Computed values

Mo (space group P6/mmm) / DFT (PBEsol) (remark: without LO-TO splitting) / highest phonon wavenumber at q = 0 (without LO–TO splitting) 202 cm-1
tetragonal Ca4GeTe5 (space group I4/mmm, no. 139) / DFT (PBEsol) / computed bandgap energy 1.11 eV
bismuthinite (Bi2S3) / optB88-vdW / computed bandgap energy 1.26 eV [expt.: band gap 1.3 eV (orthorhombic)]
trigonal ordered Hf0.5Ti0.5S2 (space group P-3m1, no. 164) / HLE17 / computed bandgap energy 0.56 eV
cubic Co4Ti3Mn (space group Im-3m, no. 229) / DFT (PBEsol) / density of states within about 0.2 eV of the Fermi energy 0.869 states/eV per atom / spin polarization around the Fermi energy 9.49 % / polycrystalline shear modulus in the Voigt-Reuss-Hill approximation 76.84 GPa / Young's modulus (Voigt–Reuss–Hill average) 203.2 GPa / stiffness matrix element C11 268.7 GPa / stiffness matrix element C12 151.6 GPa
monoclinic Ba2N2Br (space group C2/c, no. 15), uniaxial [100] strain of -0.8% / hybrid DFT (HSE06) / computed bandgap energy 0.00 eV
trigonal Ti2CO (space group P-3m1, no. 164) / DFT (r2SCAN) / density of states within about 0.4 eV of the Fermi energy 0.493 states/eV per atom
orthorhombic KTiF5 (space group Immm, no. 71) / BLYP+U / elastic-constant Debye temperature TD 285.0 K
AuC4N3 (space group Ima2) / PET-OMAD-S+D3(BJ) (machine-learned potential) (remark: doubtful: it relaxed to a cell whose proportions differ from the given one's by over 8%) / V/N 15.0 Å^3/atom
rhombohedral LiZnH3 (space group R-3c, no. 167) / vdW-DF2 / transverse acoustic velocity vT in polycrystalline form 2.440 km/s / elastic-constant Debye temperature TD 366.7 K
rhombohedral LiAlPb2O6 (space group R3, no. 146) / SevenNet-l3i5 (machine-learned potential) / enthalpy of formation -1.55 eV atom⁻¹
PbMgSnTe3 (space group Imm2) / DFT (r2SCAN) / V/N 31.4 Å^3/atom